DFT results

When rhombohedral GaMoO3 (R-3) is calculated with r2SCAN+U, the volume is 10.8 Å³ per atom.
When monoclinic AgGaNb2S5 (P21/m) is calculated with r2SCAN+rVV10, the volume is 19.8 Å³ per atom.
When MgMn3Ni4 (P4/mmm) is calculated with r²SCAN, the volume is 12.7 Å³ per atom.
When orthorhombic Be4BO4N (Cmc21) is calculated with r²SCAN, the volume is 6.6 Å³ per atom.
When AuRhGe2S6 (Pm) is calculated with r2SCAN+rVV10, the volume is 20.8 Å³ per atom.
We ran r²SCAN on Mn4Pt2Si (Pmmm) and found that its volume is 15.1 Å³ per atom.
We ran r²SCAN on tetragonal SrI2 (P42/mnm) and found that its volume is 49.2 Å³ per atom. As measured, SrI2 (Pbca) has a volume of 41.45 Å³/atom (diffraction).
When Mn2VTe5 (C2/m) is calculated with r2SCAN+rVV10, the volume is 26.0 Å³ per atom.
We ran r²SCAN on rhombohedral LaAlO3 (R-3c) and found that its volume is 10.9 Å³ per atom. Measurements on it find a volume of 11.05 Å³/atom (diffraction).
We ran r²SCAN on Ca3Ga3As4 (C2/m) and found that its volume is 23.6 Å³ per atom.
We ran r²SCAN on BiRuO4 (C2/c) and found that its volume is 12.4 Å³ per atom.
When tetragonal YPd15Sn4 (P4/mmm) is calculated with r²SCAN, the volume is 16.3 Å³ per atom.
When trigonal InAlTeS (P3m1) is calculated with optB86b-vdW, the volume is 28.6 Å³ per atom.
We ran r2SCAN+rVV10 on orthorhombic ZrO2 (Pnma) (no spin) and found that its volume is 11.7 Å³ per atom. Measurements on ZrO2 (P21/c) find a volume of 11.74 Å³/atom (diffraction).
When YSnVS5 (P21) is calculated with r2SCAN+rVV10, the volume is 22.0 Å³ per atom.
We ran r²SCAN on ReRu (P-6m2) and found that its volume is 14.1 Å³ per atom.
We ran r²SCAN on Cu2SiO3 (P21) and found that its volume is 13.1 Å³ per atom.
We ran r²SCAN on hexagonal MoCoP2 (P63/mmc) and found that its volume is 13.0 Å³ per atom.
When orthorhombic RbBi3S5 (Pnma) is calculated with r2SCAN+rVV10, the volume is 28.0 Å³ per atom. In the lab, RbBi3S5 (Pnnm) shows a volume of 27.56 Å³/atom (diffraction).
When Eu2Y2Se5 (P21/c) is calculated with r²SCAN, the volume is 29.6 Å³ per atom.
When orthorhombic CuAl3O6 (Pna21) is calculated with r²SCAN, the volume is 9.3 Å³ per atom.
When orthorhombic Zr6MnRu3Ga2O2 (Imm2) is calculated with r²SCAN, the volume is 15.7 Å³ per atom.
We ran r2SCAN+rVV10 on orthorhombic ordered In0.5Ga1.5S3 (Pnma) and found that its volume is 21.9 Å³ per atom.
We ran r²SCAN on tetragonal CrIrPt2 (P4/mmm) and found that its volume is 14.4 Å³ per atom.
When Al2RuO6 (P42/mnm) is calculated with r2SCAN+U, the volume is 9.5 Å³ per atom.
When LiHg2Ni4AlO8 (P2/m) is calculated with r2SCAN+U, the volume is 10.5 Å³ per atom.
We ran r²SCAN on trigonal BaIr2O6 (P-31m) and found that its volume is 15.1 Å³ per atom.
We ran r2SCAN+rVV10 on tetragonal CoInIrS4 (P4122) and found that its volume is 19.0 Å³ per atom.
We ran r²SCAN on triclinic Zn2V2O7 (P-1) and found that its volume is 11.7 Å³ per atom. Experiment gives Zn2V2O7 (C2/m) a volume of 12.71 Å³/atom (diffraction).
When tetragonal CuAs3 (I-42d) is calculated with r2SCAN+rVV10, the volume is 21.4 Å³ per atom.
When orthorhombic Ca3Ag4Au3 (Pnma) is calculated with r²SCAN, the volume is 22.1 Å³ per atom.
We ran r2SCAN+U on CuMgV2O6 (P2/c) and found that its volume is 10.9 Å³ per atom.